Calculated properties

| Formula | Space group | Case | Functional | Remark | Result | measured |
|---|---|---|---|---|---|---|
| Ba$_{2}$AsTaO$_{6}$ | Fm$\bar{3}$m | - | LDA | without LO-TO splitting | highest zone-center phonon 793 cm⁻¹ | - |
| alpha-O | C2/m | initialized in the C2/c phase | LDA | - | magnetic moment 1.00 μB per atom | - |
| MgTe | F-43m | - | GW (G0W0 from PBE) | - | computed band gap 3.71 eV | band gap = 3.4 eV (zincblende, direct, low temperature) |
| Zn3STe2 | P3m1 | +1% uniaxial strain along [1-100], other dimensions held | HSE06 | - | mean distance to the nearest neighbour 2.507 Å; shortest distance from S to its first shell of neighbours 2.350 Å; longest distance from S to its first shell of neighbours 2.517 Å | - |
| Zr$_{2}$RuGe$_{2}$ | P4/mbm | uniaxial strain ∥ [110]: -0.5% | HSE06 | - | volume 17.3 Å³ per atom | - |
| Ag$_{2}$PdSn | P3m1 | - | r2SCAN | - | formation energy -0.01 eV per atom | - |
| Sc$_{2}$InAlN$_{4}$ | P4mm | - | r2SCAN | - | volume 11.1 Å³ per atom | - |
| WO$_{3}$ | P2$_{1}$/c | - | AM05 | - | volume 13.9 Å³ per atom | WO3 (P4/nmm): volume = 13.83 Å³/atom (diffraction) |
| Sn6Ge5C | P3m1 | - | PET-MAD-S 1.6 (machine-learned potential) | - | elastic constant C44 22.38 GPa; Poisson's ratio (Hill average) 0.295; Vickers hardness (empirical estimate) 3.666 GPa; longitudinal speed of sound in a polycrystal 3.852 km/s; transverse speed of sound in a polycrystal 2.076 km/s; elastic Debye temperature 230.8 K | - |
| Cu3IrZn8 | Pm-3m | - | HSE06 | - | lowest optical phonon at the zone centre (negative if imaginary) 56.43 cm⁻¹ | - |
| Fe$_{2}$Pt$_{2}$Ni$_{5}$ | C2/m | - | r2SCAN-L | - | density of states within about 0.2 eV of the Fermi level 0.958 states/eV per atom; spin polarisation near the Fermi level -67.80 %; largest spin moment on one atom 2.849 μB | - |
| Sr2ZrO2Se2 | I4/mmm | on the lattice of Sr2ZrO2S2 | HSE06 | - | computed band gap 2.69 eV | - |
| Co$_{3}$AgPt$_{2}$Sb$_{6}$ | R$\bar{3}$ | - | PET-OMat-S (machine-learned potential) | - | elastic constant C44 48.04 GPa; Poisson's ratio (Hill average) 0.322; longitudinal speed of sound in a polycrystal 4.117 km/s; transverse speed of sound in a polycrystal 2.110 km/s; elastic Debye temperature 262.4 K | - |
| GaAlTe$_{2}$ | P$\bar{6}$m2 | - | PET-OMAD-S+D3(BJ) (machine-learned potential) | - | volume 28.2 Å³ per atom | - |
| Ti2Cu3Ru | Cmmm | - | HSE12s | - | computed band gap 0.00 eV | - |
| CrTiNbN$_{3}$ | P3m1 | (10$\bar{1}$0)-plane biaxial strain: +2.25% | SevenNet-0 (machine-learned potential) | - | volume 10.1 Å³ per atom | - |
| Ta2Mo2AgCu3 | P4mm | - | r2SCAN | - | volume 15.2 Å³ per atom | - |
| SrEu$_{4}$Ag$_{5}$ | P4/mmm | - | PET-OMat-S (machine-learned potential) | - | volume 28.7 Å³ per atom | - |
| C20H14MnS10 | P-1 | - | rVV10 | - | volume 13.1 Å³ per atom | - |
| V$_{6}$Cu$_{3}$Ag | Amm2 | under biaxial strain of +2% in the (100) plane, other dimensions fixed | SevenNet-0 (machine-learned potential) | doubtful: it relaxed to a cell whose proportions differ from the given one's by over 8% | energy relative to the unstrained cell 11.75 meV/atom; mean in-plane stress, positive in tension 6.287 GPa | - |
| BaIn$_{4}$Sb$_{2}$ | C2/m | - | MACE-MPA-0 (machine-learned potential) | doubtful: it relaxed to a cell whose proportions differ from the given one's by over 8% | formation energy -0.26 eV per atom | - |
| La$_{4}$PtSe$_{3}$ | Cmmm | uniaxial strain ∥ [010]: +1% | PET-OMAD-S (machine-learned potential) | - | energy relative to the unstrained cell 0.751 meV/atom; uniaxial stress, positive in tension 0.893 GPa | - |
| Sr$_{2}$NdRuO$_{6}$ | Fm$\bar{3}$m | - | r2SCAN | doubtful | magnetic moment 0.00 μB per atom | - |
| Ga$_{2}$STe$_{2}$ | Imm2 | under biaxial strain of +1.5% in the (100) plane, other dimensions fixed | r2SCAN | - | computed smallest direct gap 1.857 eV | - |
| InAlPSb | P3m1 | - | PBEsol | without LO-TO splitting | highest zone-center phonon 339 cm⁻¹ | - |
| alpha-rhombohedral B | - | - | HSE06 | - | computed band gap 2.04 eV | B (phase not stated): band gap = 1.55 eV (298 K) |
| Mn$_{2}$Rh$_{3}$Bi | P$\bar{3}$m1 | - | HSE06 | doubtful: it includes the strain energy of another functional's geometry | formation energy -0.53 eV per atom | - |
| CsAlS$_{2}$ | R$\bar{3}$m | - | r2SCAN0 | - | computed band gap 3.87 eV | - |
| NaSrPbNbO6 | F-43m | - | DD-RSH-CAM | - | computed band gap 4.46 eV | - |
| YGa$_{5}$AlN$_{7}$ | R3m | - | r2SCAN | - | density 6.687 g/cm³; mean distance to the nearest neighbour 2.134 Å; lattice constant a 3.052 Å; lattice constant c 51.95 Å; mean distance from the Ga site to its 6 nearest neighbours 2.137 Å | - |
| Cd$_{5}$HgSe$_{4}$Te$_{2}$ | P3m1 | - | PBEsol | - | shear modulus (Hill average) 13.74 GPa; Young's modulus (Hill average) 37.59 GPa; elastic constant C11 66.81 GPa; elastic constant C12 41.06 GPa; elastic constant C13 33.72 GPa; elastic constant C33 76.67 GPa | - |
| Pd5Cu | Cmmm | - | r2SCAN | - | volume 14.4 Å³ per atom | - |